Simulation summary

According to HSE06 hybrid DFT, SrCaYAgSe4 (P2/m) (+1.6% biaxial strain in the (001) plane) has a calculated E_g of 1.90 eV. According to DD-PBE0, Ca3Se2Te (P-3m1) (at 1 GPa) has a calculated E_g of 2.40 eV. According to HSE12s+SOC, TiSi2 (Cmcm) (on the lattice of ZrSi2) has a calculated E_g of 0.00 eV. Experiment gives unstrained TiSi2 (C49, Cmcm) a band gap of 0 eV (metallic, no gap). According to HSE06 hybrid DFT, TiRuCu4 (F-43m) (on the lattice of TiAgCu4) has a calculated E_g of 0.00 eV. At the BLYP level, Ti6AlSb2 (P-62m) (on the lattice of Ti6SnSb2) shows a calculated E_g of 0.00 eV. According to HSE06 hybrid DFT, PtRh3 (Cmmm) has a calculated E_g of 0.00 eV. According to HSE06 hybrid DFT, CaO3 (Aea2) (+1.5% biaxial strain in the (001) plane, other dimensions held) has a calculated E_g of 4.65 eV. At the HSE06 hybrid DFT level, TiW2RuN4 (P-3m1) shows a calculated E_g of 0.00 eV. According to DD-RSH-CAM, Lu2Nb2S3O5 (P1) has a calculated E_g of 2.74 eV. At the DFT (PBEsol) level, ordered Mg0.4Cd0.6S (R-3m) (-1% biaxial strain in the (10-10) plane) shows a calculated E_g of 0.95 eV. According to r2SCAN0, Ag2O3 (Fdd2) (-3% biaxial strain in the (100) plane) has a calculated E_g of 2.86 eV. At the r2SCAN+D3(BJ)-ATM level, SrTiO3 (R-3c) shows a calculated E_g of 2.35 eV. When SrTiO3 (Pm-3m) is measured, the band gap is 3.2 eV (298 K). According to optB88-vdW, PtCoO2 delafossite (+1.5% shear strain between [1-100] and [11-20]) has a calculated E_g of 0.00 eV. As measured, unstrained PtCoO2 (delafossite 3R, R-3m) has a band gap of 0 eV (metallic, no gap). At the r2SCAN+rVV10 level, SnSi6C2Ge5 (R3m) shows a calculated E_g of 0.00 eV. At the SOGGA11-X level, KGaPH (P3m1) shows a calculated E_g of 4.57 eV. At the DD-PBE0 level, SnS2 (P4_2/nmc) shows a calculated E_g of 2.09 eV. As measured, SnS2 (P-3m1) has a band gap of 2.1 eV (n-type).